Calculated properties

Task: estimate the Stillinger-Weber (force field) result for ordered Cd0.5Zn0.5S (P-4m2, no. 115).
Answer: volume 22.2 Å³/atom

Q: What does PET-OMat-S (machine-learned potential) give for tetragonal tungsten disilicide (I4/mmm, no. 139) (under biaxial strain of -1.5% in the (001) plane)?
A: The volume is 13.4 Å³/atom.
Experimentally, unstrained WSi2 (I4/mmm) has a volume of 13.48 Å³/atom (diffraction).

Q: What does GLLB-SC give for rock-salt magnesium selenide?
A: The mean electron effective mass is 0.33 m_e.

Task: estimate the optB88-vdW result for Ni2PdSn (Fm-3m, no. 225).
Answer: density of states within about 0.2 eV of the Fermi level 0.633 states/eV per atom and mean Fermi velocity 5.365 10⁵ m/s

Task: estimate the r2SCAN result for ordered PtGe0.5Si0.5 (P4/mmm, no. 123).
Answer: volume 15.0 Å³/atom

Task: estimate the LDA result for ordered Sn0.25Ge0.75Se (Pm, no. 6).
Answer: calculated band gap 0.26 eV

Q: What does PBE give for Sc3BiO6 (R32, no. 155) (R3 chemical order, 38% hetero-pairs) (remark: doubtful: it includes the strain energy of another functional's geometry)?
A: The formation energy is -2.88 eV/atom.

Task: estimate the GW (G₀W₀@PBE) result for ordered Si0.5Ge0.5 (P3m1, no. 156).
Answer: calculated smallest direct gap 1.458 eV